[B3LYP] CsDyCdSe3 in Cmcm: a = 4.356 Å, unit-cell edge length b = 16.630 Å, c = 11.379 Å [expt.: a = 4.242, b = 15.827, c = 11.083 Å (153 K, diffraction, on the paper's own axes)]
[B3LYP] Ba3Er2P4S16 in Pbcn: formation energy from the elements = -1.33 eV per atom
[r2SCAN+D3] B3 aluminium arsenide: static dielectric constant κ = 10.1 [expt.: static permittivity 10.06 (300 K)]
[rVV10] karelianite (divanadium trioxide): effective isotropic shear modulus μ = 93.8 GPa, polycrystalline elastic modulus E = 244 GPa, Poisson coefficient ν in the isotropic approximation = 0.303, elastic stiffness constant C11 = 299 GPa, elastic stiffness constant C12 = 134 GPa, elastic stiffness constant C13 = 169 GPa [expt.: shear modulus 81.2 GPa (α-Al2O3 type (trigonal), single crystal, 298 K, Hill average, ultrasonic pulse), Poisson's ratio 0.294 (α-Al2O3 type (trigonal), single crystal, 298 K, Hill average, ultrasonic pulse), C11 256 GPa (high-temperature metallic phase, 273 K), C12 71 GPa (trigonal, single crystal, 293 K, ultrasonic), C13 148 GPa (trigonal, single crystal, 293 K, ultrasonic)]
[PBE0] L12 Zr3Al: bulk modulus B = 104 GPa
[RPBE] cubic titanium(IV) bromide (remark: it relaxed far from the starting structure): mean atomic volume = 61.5 Å^3/atom [expt.: volume 35.67 Å³/atom (diffraction)]
[optB86b-vdW] wurtzite zinc monosulfide: elastic stiffness constant C33 = 142 GPa, elastic stiffness constant C44 = 26.8 GPa, elastic stiffness constant C66 = 31.4 GPa [expt.: C33 140 GPa (single crystal, ultrasonic), C44 28.6 GPa, C66 32.4 GPa]
[r2SCAN+D3] TiRh3 in Pm-3m: a = 3.802 Å [expt.: a = 3.821 Å (AuCu3 type)]
[PBEsol] rocksalt titanium(III) nitride in Fm-3m (remark: without LO-TO splitting): highest optical phonon frequency at Γ = 536 cm^-1
[CAM-B3LYP] rhombohedral tetraboron carbide, single point on the r2SCAN geometry: calculated band-gap energy = 5.47 eV [expt.: band gap 2.09 eV (optical measurements)]
[HSEsol] tetragonal rubidium dihydrogen orthophosphate: formation energy from the elements = -1.98 eV per atom [expt.: formation enthalpy -1569.7 kJ/mol (298 K)]
[r2SCAN] Sr-åkermanite (distrontium magnesium disilicate) in P-42_1m: formation energy from the elements = -3.25 eV per atom [expt.: formation enthalpy -921.74 kcal/mol (298 K)]
[BEEF-vdW] TmZn in Pm-3m: bulk modulus B = 65 GPa [expt.: bulk modulus 70.7 GPa (300 K)]
[optB88-vdW] elemental erbium in P6_3/mmc: elastic stiffness constant C33 = 93.6 GPa, elastic stiffness constant C44 = 28.7 GPa, elastic stiffness constant C66 = 28.8 GPa [expt.: C33 84.7 GPa (hexagonal, single crystal, 298 K), C44 27.4 GPa (hexagonal, single crystal, 298 K)]
[optB86b-vdW] hexagonal YAlO3 in P63/mmc: calculated Eg^dir = 4.01 eV
[r2SCANh] C15 HoPt2: formation energy from the elements = -1.25 eV per atom
[r2SCAN+rVV10] Ca2InNbO6 in P2_1/c: static dielectric constant κ = 25.3 [expt.: Ca(In0.5Nb0.5)O3 (alloy, perovskite): static permittivity 30 (ceramic, microwave frequency)]
[HSE06, corrected for spin-orbit coupling] tungsten tetrachloride oxide in I4: calculated Eg^dir = 3.09 eV
[PET-OMATPES (a learned potential that was trained on r2SCAN), at its own relaxed structure and not DFT's] KB3O5 in P21/c: mean atomic volume = 12.0 Å^3/atom
[PBE+D3] Cu2O(SO4) in C2/m: mean atomic volume = 12.1 Å^3/atom [expt.: volume 11.94 Å³/atom (diffraction)]
[PBEsol] Ga2SnGeS6 in Fdd2: mean atomic volume = 23.5 Å^3/atom [expt.: volume 23.79 Å³/atom (298 K, diffraction)]
[r2SCAN0] half-Heusler MnNiSb in F-43m: calculated band-gap energy = 0.00 eV [expt.: band gap 0 eV (C1_b half-Heusler, metallic, no gap)]
[r2SCAN0] Ni2HfGa in Fm-3m: a = 6.003 Å [expt.: a = 6.045 Å (diffraction)]
[r2SCAN+U] Mn5Si3O12 garnet: magnetic moment = 1.15 μB/atom